crystal, symmetry, system, functional, remark, result, experiment
strontium tantalum oxide (Sr3Ta2O8), "R-3m, no. 166", "neutral missing Sr atom (v_{Sr}) (4-fold site), 52-atom simulation cell", GAM, doubtful: the cell's symmetry or starting geometry may have kept it from a lower structure, highest spin magnetic moment among all atomic sites 0.393 μB, -
tin cadmium telluride (Sn5CdTe6), "C2/m, no. 12", -, HSE06, -, computed bandgap 0.00 eV, -
magnesium scandium tin oxide (MgSc2SnO6), "P-3m1, no. 164", -, r2SCAN, -, computed bandgap 1.17 eV, -
Na2ScO6I, R-3, "(11-20) surface, 11.0 Å film", HISS, -, computed E_g (direct) 3.079 eV, -
(10-10) Ti6N2O surface, "P-31m, no. 162", 4.5 Å thin film, r2SCAN+D3(BJ)-ATM, -, electronic density of states near the Fermi level (within about 0.2 eV) 0.700 states/eV per atom, -
neodymium telluride (NdTe), -, "(001) thin film, around 10 Å in thickness", PBEsol+U, -, computed bandgap 0.00 eV, -
gold cobalt fluoride (AuCoF6), "P-1, no. 2", -, rVV10, -, compression modulus 30 GPa, -
perovskite CuSeO3, "Pnma, no. 62", -, HSE12, -, computed ε(lowest unoccupied) − ε(highest occupied) 3.999 eV; highest spin magnetic moment among all atomic sites 0.782 μB, "CuSeO3 (monoclinic, P21/c): ordered moment 0.46 μB (for Cu, 1.5 K, neutron diffraction)"